Calculated properties

Within DFT (r2SCAN), BeCN2 (space group I-42d) (ε_biax = +0.75% in the (001) plane) is found to have a hole mass (harmonic mean over directions) of 1.791 m_e, an energy relative to the unstrained cell of 0.210 meV/atom and a mean in-plane stress, positive in tension of 0.917 GPa.

Within BEEF-vdW, KGaSiS4 (space group I-4) (remark: doubtful) is found to have a mean electron mass of 0.62 m_e.

Within DFT (r2SCAN), Ta7Co (space group Pm-3) is found to have a volume of 17 Å³/atom.

Ba2AgAl (space group R3m) was studied in MACE-MPA-0 (machine-learned potential) (remark: without LO-TO splitting), where its top optical phonon equals 198 cm-1.

Within DFT-PBEsol, Ti2TaNbNi2Al10 (space group I4/mmm) is found to have a volume of 15 Å³/atom.

TiNb2Ru4Al (space group R-3m) was studied in DFT (r2SCAN), where its density of states within about 0.2 eV of the Fermi level equals 0.359 states/eV per atom, its shear modulus (Hill average) equals 120.1 GPa, its Young's modulus (Hill average) equals 309.6 GPa, its elastic constant C11 equals 402.4 GPa, its elastic constant C12 equals 160.8 GPa and its elastic constant C13 equals 171.5 GPa.

Within optB88-vdW, ZrNb2SiC4 (space group P3m1) is found to have a density of states within about 0.2 eV of the Fermi level of 0.219 states/eV per atom.

Ba2Pd3As3 (space group Immm) was studied in PET-OMat-S (machine-learned potential), where its volume equals 23 Å³/atom.

Fe3PtPdNi7 (space group Fmmm) (ordered Fmmm structure with 100% unlike-atom pairs) was studied in DFT (r2SCAN), where its density equals 10.37 g/cm³, its mean distance to the nearest neighbour equals 2.516 Å, its lattice constant a equals 7.207 Å, its lattice constant b equals 7.229 Å and its lattice constant c equals 21.63 Å.

Sr2Pd2Ag (space group Immm) was studied in DFT-PBEsol, where its energy of formation equals -0.5 eV/atom.

Sn2Zn3Te2O3 (space group P1) was studied in hybrid DFT (HSE06), where its density equals 5.775 g/cm³, its mean distance to the nearest neighbour equals 2.115 Å, its lattice constant a equals 5.995 Å, its lattice constant b equals 6.412 Å, its lattice constant c equals 6.446 Å and its mean distance from the Sn site to its first shell of neighbours equals 2.464 Å.

Within OFR2, cubic spinel MgMn2O4 is found to have a density of states within about 0.4 eV of the Fermi level of 0.556 states/eV per atom, a spin polarisation near the Fermi level of 91.72 % and a largest spin moment on one atom of 3.726 μB.

Within DFT-PBEsol, Co3Ni7 (space group Amm2) (+1% axial strain in the [100] direction) is found to have a volume of 10 Å³/atom.

Ge3Si3N8 (space group R3) was studied in LAK, where its mean electron mass equals 0.36 m_e.

Within GAM, In6GaP7 (space group R3) is found to have a mean electron mass of 0.08 m_e.

Within DFT (r2SCAN), PbS (space group Amm2) (ε_biax = +1.5% in the (001) plane) is found to have an energy relative to the unstrained cell of 1.045 meV/atom and a mean in-plane stress, positive in tension of 0.387 GPa.

Within LDA (VWN), MnS2 (space group Fd-3m) (on the lattice of TiS2) is found to have a density of states within about 0.4 eV of the Fermi level of 0.366 states/eV per atom, a spin polarisation near the Fermi level of -18.78 % and a largest spin moment on one atom of 2.847 μB. Measurements on unstrained MnS2 (Pa-3) find an ordered moment of 5 μB (for Mn, 4.2 K).

MoCr4Ga (space group F-43m) was studied in DFT (r2SCAN), where its Poisson's ratio (Hill average) equals 0.312, its longitudinal speed of sound in a polycrystal equals 6.782 km/s, its transverse speed of sound in a polycrystal equals 3.543 km/s and its elastic Debye temperature equals 506.8 K.

Within MACE-MPA-0 (machine-learned potential), LuSc3O6 (space group R-3) is found to have an energy of formation of -3.6 eV/atom.

Sc3Co2Zn (space group P4/mmm) (non-spin-polarized) was studied in AM05, where its density of states within about 0.4 eV of the Fermi level equals 0.643 states/eV per atom.

SmS2 (space group P4/nmm) was studied in r2SCAN+D3(BJ) (remark: doubtful: it includes the strain energy of another functional's geometry), where its energy relative to the P21/c structure equals 79.34 meV/atom.

K2Se5 (space group C2/m) was studied in hybrid DFT (HSE06), where its shortest distance from Se to its first shell of neighbours equals 2.351 Å and its longest distance from Se to its first shell of neighbours equals 2.664 Å.

Within r2SCAN+rVV10, TaMo3Se8 (space group P-6m2) is found to have a density of states within about 0.4 eV of the Fermi level of 0.199 states/eV per atom.

Within DFT-PBEsol, PbMgS2 (space group P3m1) is found to have a volume of 28 Å³/atom.

W3S2 (space group I4/mmm) was studied in HSE03+SOC, where its density of states within about 0.2 eV of the Fermi level equals 0.721 states/eV per atom.

PbRuO3 (space group P21/m) (at 6 GPa) was studied in rVV10, where its calculated smallest direct gap equals 0.325 eV.

Within GW (G0W0@r2SCAN), chalcopyrite MgSiAs2 (shear strain of +2.25% between the [100] and [001] directions) is found to have a calculated smallest direct gap of 1.855 eV and a median energy of the optical transitions of 4.927 eV. Experiment gives unstrained MgSiAs2 (I-42d) a band gap of 1.83 eV.

Within MGGAC, ScCr2AlO6 (space group R3) (remark: doubtful) is found to have a mean electron mass of 2.10 m_e.

InAlPBi (space group P3m1) (in the InAlPSb lattice) was studied in DFT (r2SCAN), where its mean distance to the nearest neighbour equals 2.484 Å and its mean distance from the Bi site to its 4 nearest neighbours equals 2.709 Å.

Within DFT-PBEsol, MgZn4Se2Te3 (space group R3m) (uniaxial strain ∥ [11-20]: +2%, transverse dimensions constant) is found to have a hole mass (harmonic mean over directions) of 0.224 m_e, an energy relative to the unstrained cell of 2.450 meV/atom and a uniaxial stress, positive in tension of 1.579 GPa.

TiTeSe2 (space group Pm) was studied in HSE12s, where its calculated band gap equals 0.0 eV.

Within HSE06+D3(BJ), laitakarite (Bi4Se3) (ε_biax = -2% in the (10-10) plane) is found to have a volume of 28 Å³/atom. Measurements on unstrained Bi4Se3 (R-3m) find a volume of 30.08 Å³/atom (diffraction).